Formula; Symmetry; System; observed; Theory; Remark; Highest optical phonon frequency at Γ [cm-1]
GdGa3O6; R3; -; -; HSE06; without LO-TO splitting; 699
LaLuS3; Cmcm; -; -; MACE-MPA-0 (machine-learned potential); without LO-TO splitting; 342
Sc5Al3N8; Immm; -; -; PET-OMAD-S (machine-learned potential); without LO-TO splitting; 694
PbO2; Pnma; -; PbO2 (P42/mnm): highest zone-centre phonon = 653 cm⁻¹ (Raman); r²SCAN; without LO-TO splitting; 557
VFeCoZn; F-43m; -; -; PBEsol; without LO-TO splitting; 280
BaAu2PbTe4; I222; -; -; PBEsol; "doubtful: it relaxed to a cell whose proportions differ from the given one's by over 8%; without LO-TO splitting"; 160
ZnCdSn2P2As2; C2; -; -; PET-MAD-S 1.6 (machine-learned potential); without LO-TO splitting; 322
Ti2N2O; I4/mmm; -; -; PET-OMAD-S (machine-learned potential); without LO-TO splitting; 756
YCo4Ga; F-43m; -3% uniaxial strain along [001], other dimensions held; -; PET-OMat-S (machine-learned potential); without LO-TO splitting; 321
ScMo5; C2/m; -; -; HSE06; without LO-TO splitting; 300
Sr4CdHgAs4; Cm; -0.5% biaxial strain in the (001) plane; -; PET-OMat-S (machine-learned potential); without LO-TO splitting; 169
ordered HgS0.25Se0.25Te0.5; P3m1; -; -; r²SCAN; without LO-TO splitting; 242